Computed values

1. As2S (space group C2/c, No. 15): DFT-HSE06 theoretical band gap 1.56 eV
2. SrMo2O7 (space group C2/c, No. 15): DFT-r2SCAN theoretical band gap 4.15 eV
3. As8S16 (space group P4): r2SCAN+D4 theoretical band gap 2.00 eV
4. CsHSe (space group P4/nmm): DFT-r2SCAN theoretical band gap 2.70 eV
5. K2Hg3Te4 (space group C222, No. 21): HSEsol theoretical band gap 0.88 eV
6. SnSe2 (space group I-42d): DFT-HSE06 theoretical band gap 2.33 eV [experiment: SnSe2 (CdI2 type (C6), P-3m1): band gap = 1.0 eV (indirect)]
7. lithium sodium carbonate (space group P-62m, No. 189): DFT-HSE06 theoretical band gap 6.32 eV
8. NaLi2AlF6 (space group I4_1/acd, No. 142): DFT-r2SCAN theoretical band gap 8.38 eV
9. CaSnN2 (space group P6_3/mmc, No. 194): DFT-HSE06 theoretical band gap 2.67 eV [experiment: CaSnN2 (R-3m): band gap = 2.3 eV (UV-vis diffuse reflectance)]
10. CdSi2As2 (space group P1, No. 1): DFT-r2SCAN theoretical band gap 1.15 eV
11. CuGe4P3 (space group Pmm2, No. 25): DFT-HSE06 theoretical band gap 0.00 eV
12. LiMn2AgAs2 (space group P4/nmm, No. 129): DFT-r2SCAN theoretical band gap 0.79 eV
13. Li4Ni9Si3 (space group R32): DFT-r2SCAN theoretical band gap 0.00 eV
14. Dion–Jacobson CsBa2Nb3O10: DFT-r2SCAN theoretical band gap 1.89 eV [experiment: band gap = 3.25 eV (powder, diffuse reflectance)]
15. Na2La2SnGe (space group Pmm2): DFT-r2SCAN theoretical band gap 0.00 eV
16. Cs2SrOsO6 (space group Fm-3m, No. 225): DFT-PBE theoretical band gap 1.17 eV
17. LaYSnI2 (space group P2/m, No. 10): DFT-HSE06 theoretical band gap 0.36 eV
18. lanthanum metaborate (space group R3, No. 146): DFT-HSE06 theoretical band gap 7.25 eV
19. MgTiS2Cl2 (space group P-3m1): DFT-HSE06 theoretical band gap 1.10 eV
20. NbS2Cl2 (space group C2/m, No. 12): DFT-HSE06 theoretical band gap 2.49 eV [experiment: band gap = 1.89 eV (single crystal, 298 K, indirect, optical absorption)]
21. matlockite-type BaIF (space group P4/nmm): DFT-HSE06 theoretical band gap 4.92 eV
22. RbBa2CrTe4Br (space group I4/mcm, No. 140): DFT-PBE theoretical band gap 0.00 eV
23. Mg2ThSe4 (space group Cccm): DFT-HSE06 theoretical band gap 2.16 eV
24. Pb3BeO4 (space group P21): DFT-HSE06 theoretical band gap 2.80 eV